Calculated properties

Mn$_3$MgLi$_2$O$_8$ in R$\bar{3}$m, no. 166
functional: r2SCAN meta-GGA
maximum atom-resolved spin moment: 2.537 μ_B
observed: Mn3MgLi2O8 (cation-ordered cubic spinel, P4332): ordered moment = 3 μB (powder, for Mn, 1.8 K, SQUID magnetisation isotherm up to 7 T)

Ti$_2$I$_3$Br$_3$ in Pm, no. 6
functional: DFT-LDA
maximum atom-resolved spin moment: 0.002 μ_B

Cr$_2$CuO$_4$ in Imma, no. 74
functional: revPBE
maximum atom-resolved spin moment: 2.148 μ_B
observed: Cr2CuO4 (Fddd): ordered moment = 2.61 μB (for Cr, 2 K, neutron powder diffraction)

Ag$_3$Eu$_3$Sb$_4$ in I$\bar{4}$3d, no. 220
functional: PBE+U
maximum atom-resolved spin moment: 6.730 μ_B

Gd$_6$Li$_{23}$C in Fm$\bar{3}$m, no. 225
functional: PBE+U
maximum atom-resolved spin moment: 7.120 μ_B

K3MoF6 in Fm-3m, at 5 GPa
functional: GGA-PBEsol
remark: doubtful
maximum atom-resolved spin moment: 1.573 μ_B

InSbNi2O6 in R3, -3% biaxial strain in the (0001) plane
functional: PBE+U
maximum atom-resolved spin moment: 1.767 μ_B
observed: unstrained InSbNi2O6 (trigonal corundum-related Ni3TeO6 type, R3): ordered moment = 1.89 μB (for Ni, 1.7 K, neutron powder diffraction)

RhFeBaGe$_9$ in C2/c, no. 15
functional: GGA-PBE
maximum atom-resolved spin moment: 0.590 μ_B

H$_2$PbRu$_2$As$_2$O$_{10}$ in C2/m, no. 12
functional: LAK
remark: not the ground state
maximum atom-resolved spin moment: 0.850 μ_B

Ti3VO8 in Cmmm, started as Cmmm (form 1)
functional: DFT-LDA
maximum atom-resolved spin moment: 0.780 μ_B

cubic MnCsF$_3$ in Pm$\bar{3}$m, no. 221
functional: WC
maximum atom-resolved spin moment: 4.317 μ_B
observed: ordered moment = 4.77 μB (for Mn, 10 K, neutron powder diffraction)

Mn$_2$PCl in R$\bar{3}$m, no. 166, at a pressure of 1.5 GPa
functional: PBE+U
maximum atom-resolved spin moment: 4.316 μ_B

Co3NiSb2As6 in P2/m
functional: GGA-PBE
maximum atom-resolved spin moment: 0.000 μ_B

MnBr2 in C2/m, +1.6% biaxial strain in the (001) plane
functional: LDA+U
maximum atom-resolved spin moment: 4.568 μ_B
observed: unstrained MnBr2 (trigonal, P-3m1): ordered moment = 5 μB (for Mn, 1.35 K)

CrVO$_2$F$_2$ in C2/c, no. 15
functional: PBE+U
maximum atom-resolved spin moment: 2.980 μ_B

VPbO$_3$ in P4mm, no. 99
functional: SCAN
maximum atom-resolved spin moment: 0.973 μ_B

MoVN$_2$ in P4/mmm, no. 123
functional: GGA-PBEsol
remark: doubtful
maximum atom-resolved spin moment: 0.271 μ_B

MnAuAs in P4/nmm, no. 129
functional: DFT-LDA
remark: not the ground state
maximum atom-resolved spin moment: 3.351 μ_B

Co3SSe2 in P4/nmm, on the lattice of Fe3SSe2
functional: rev-vdW-DF2
maximum atom-resolved spin moment: 0.286 μ_B

FeB$_2$N$_3$ in R32, no. 155, FM
functional: GGA-PBEsol
maximum atom-resolved spin moment: 0.696 μ_B

spinel In$_2$MnO$_4$
functional: r2SCAN meta-GGA
maximum atom-resolved spin moment: 4.084 μ_B

NiCoO$_2$ in C2/m, no. 12
functional: GGA-PBE
maximum atom-resolved spin moment: 2.306 μ_B

VCuKO$_3$ in C2/c, no. 15
functional: PBE+U
maximum atom-resolved spin moment: 1.060 μ_B

BeCuCl$_4$ in P$\bar{4}$m2, no. 115
functional: PBE+D3
remark: doubtful: the run may have ended in a false, metastable or unconverged electronic or spin state
maximum atom-resolved spin moment: 0.001 μ_B

Ga$_2$V$_2$BaO$_7$ in P1, no. 1
functional: PBE+U
maximum atom-resolved spin moment: 1.880 μ_B

Ruddlesden–Popper Mn$_2$Ca$_3$O$_7$ in Cmc2$_1$, no. 36, uniaxial strain ∥ [001]: +3%, transverse dimensions constant
functional: r2SCAN meta-GGA
maximum atom-resolved spin moment: 2.798 μ_B
strain energy E$_s$: 6.811 meV atom⁻¹
σ$_{uniaxial}$ (tensile > 0): 6.800 GPa

V$_3$Fe$_2$Ba$_5$O$_{14}$ in P$\bar{3}$m1, no. 164
functional: PBE+U
maximum atom-resolved spin moment: 4.140 μ_B

SrLuNi2O5 in Pmma
functional: r2SCAN meta-GGA
maximum atom-resolved spin moment: 1.320 μ_B

CdI2-type MnI$_2$, at a pressure of 6 GPa
functional: HSE06 hybrid DFT
remark: not the ground state
maximum atom-resolved spin moment: 4.474 μ_B
observed: MnI2 (CdI2 type, P-3m1) at ambient pressure: ordered moment = 4.6 μB (for Mn, helimagnetic phase)

RuTiCa$_2$O$_6$ in P4/mmm, no. 123
functional: GGA-PBEsol
remark: doubtful
maximum atom-resolved spin moment: 0.175 μ_B

Ru3NiGeSi2 in Pnma
functional: GGA-PBE
maximum atom-resolved spin moment: 0.000 μ_B

half-Heusler NiTbSb
functional: GGA-PBE
maximum atom-resolved spin moment: 5.921 μ_B